DFT results

| crystal | space group | experiment | functional | remark | volume [Å³/atom] |
|---|---|---|---|---|---|
| EuKPSe₄ | No. 11 | volume = 29.30 Å³/atom (173 K, diffraction) | r2SCAN0 | - | 30.1 |
| Na₂Zn₃Se₄O₁₂ | No. 15 | volume = 14.16 Å³/atom (293 K, diffraction) | LAK | - | 14.4 |
| vanadyl molybdate (VMoO₅) | No. 85 | volume = 13.30 Å³/atom (diffraction) | HSE | - | 14.7 |
| AgGdGe | No. 189 | volume = 20.92 Å³/atom (diffraction) | optB88-vdW | - | 21.3 |
| potassium sulfate (K₂SO₄) | No. 62 | volume = 15.50 Å³/atom (diffraction) | SCAN | - | 15.1 |
| CdCs₂Ge₃Se₈ | No. 19 | volume = 31.10 Å³/atom (293 K, diffraction) | HSE06+D3 | - | 29.6 |
| osmium sesquisilicide (Os₂Si₃) | No. 60 | volume = 13.74 Å³/atom (diffraction) | MS2 | - | 13.9 |
| Ba3Bi2TeO9 | P-3c1 | volume = 16.41 Å³/atom (diffraction) | optB88-vdW | - | 16.7 |
| CsTbCdSe3 | Cmcm | volume = 31.23 Å³/atom (153 K, diffraction) | BLYP | - | 35.6 |
| cerium vanadate (CeVO₄) | No. 141 | volume = 14.83 Å³/atom (diffraction) | r2SCAN+rVV10 | - | 14.5 |
| potassium magnesium carbonate (K₂Mg(CO₃)₂) | No. 166 | - | BLYP | - | 13.1 |
| AlV4S8 | F-43m | - | AM05 | - | 16.6 |
| KAsSe2 | Cc | KAsSe2 (P1): volume = 30.79 Å³/atom (diffraction) | r2SCAN0 | - | 31.9 |
| brannerite-type magnesium metavanadate | - | volume = 11.28 Å³/atom (diffraction) | B3LYP | it relaxed far from the starting structure | 13.6 |
| CuBa₂TeO₆ | No. 12 | CuBa2TeO6 (I4/m): volume = 13.50 Å³/atom (diffraction) | revPBE | it relaxed far from the starting structure | 15.8 |
| silver chromate (Ag₂CrO₄) | No. 62 | volume = 13.99 Å³/atom (diffraction) | LAK | - | 14.4 |
| GaTi₂ | No. 194 | volume = 16.15 Å³/atom (diffraction) | rVV10 | - | 16.3 |
| Er3Al5O12 | Ia-3d | volume = 10.75 Å³/atom (295 K, diffraction) | AM05 | - | 10.6 |
| manganese phosphorus trisulfide (MnPS₃) | No. 12 | - | LDA | - | 16.6 |
| α-Sn₂Pd | - | volume = 21.37 Å³/atom (diffraction) | PET-OMat (a learned potential that was trained on PBE), at its own relaxed structure and not DFT's | - | 22.5 |
| rhombohedral cesium germanium iodide | - | volume = 42.79 Å³/atom (293 K, diffraction) | r²SCAN | - | 44.6 |
| gupeiite (triiron silicide) | - | volume = 11.34 Å³/atom (diffraction) | vdW-DF-cx | - | 10.7 |
| L12 Rh₃Sc | - | volume = 14.83 Å³/atom (diffraction) | BLYP | - | 15.9 |
| thallium chloride (TlCl) | No. 221 | volume = 29.68 Å³/atom (diffraction) | vdW-DF3-opt2 | - | 27.6 |
| Sr2Co2O5 | Ima2 | volume = 13.36 Å³/atom (diffraction) | B3LYP | - | 13.9 |
| Na₆Si₃OS₈ | No. 14 | - | r²SCAN | - | 21.9 |
| Cs2Hg3I8 | Cm | volume = 45.23 Å³/atom (294 K, diffraction) | vdW-DF2 | - | 50.7 |
| titanium beryllide (TiBe₁₂) | No. 139 | - | r2SCAN+D4 | - | 8.5 |
| rock salt sodium fluoride | No. 225 | volume = 12.49 Å³/atom (341 K, diffraction) | GGA-PBEsol | - | 12.4 |
| NaAsSe2 | Pbca | volume = 26.13 Å³/atom (diffraction) | rVV10 | - | 26.5 |
| In₃AgK₂Se₆ | No. 15 | volume = 29.69 Å³/atom (293 K, diffraction) | BEEF-vdW | - | 32.5 |
| indium arsenide (InAs) | - | volume = 27.79 Å³/atom (diffraction) | LAK | - | 30.0 |